PBEsol+SOC gives CoTe2 (P-3m1, trigonal) a bulk resistivity at room temperature of 25 μΩ cm.
r²SCAN predicts that Ti3Ni4Zn (R-3m, rhombohedral) has a bulk resistivity at room temperature of 100 μΩ cm.
PBEsol+SOC gives BaIr2GaAs (I4mm, tetragonal) a bulk resistivity at room temperature of 28 μΩ cm.
r²SCAN gives W2CoB2 (Immm, orthorhombic) a bulk resistivity at room temperature of 18 μΩ cm.
GGA-PBEsol gives Co3Ga (Fm-3m) a bulk resistivity at room temperature of 8 μΩ cm.
PBEsol+SOC gives CaPtIn2 (Cmcm) a bulk resistivity at room temperature of 16 μΩ cm. In experiments on it, the resistivity is 20 μΩ cm (295 K).
r²SCAN gives MoP (P-6m2) a bulk resistivity at room temperature of 11 μΩ cm.
r²SCAN predicts that CaAuIn2 (Cmcm) has a bulk resistivity at room temperature of 15 μΩ cm. As measured, it has a resistivity of 25 μΩ cm (295 K).
r²SCAN gives La6Mg23As (Fm-3m, cubic) a bulk resistivity at room temperature of 110 μΩ cm.
PBEsol+SOC gives PaPt3 (P63/mmc, hexagonal) a bulk resistivity at room temperature of 34 μΩ cm.
GGA-PBEsol predicts that GdSnO (P4/nmm, tetragonal) has a bulk resistivity at room temperature of 26 μΩ cm.
r²SCAN predicts that CaPd4Si2 (P42/mnm, tetragonal) has a bulk resistivity at room temperature of 22 μΩ cm.
r²SCAN gives Sr2PdPt3Al4 (P-4m2, tetragonal) a bulk resistivity at room temperature of 24 μΩ cm.
r²SCAN gives ScNiZn (Cmcm, orthorhombic) a bulk resistivity at room temperature of 17 μΩ cm.
GGA-PBEsol predicts that Mn2Ga2Si (P-3m1, trigonal) has a bulk resistivity at room temperature of 37 μΩ cm.
PBEsol+SOC gives SrAu2 (Imma, orthorhombic) a bulk resistivity at room temperature of 14 μΩ cm.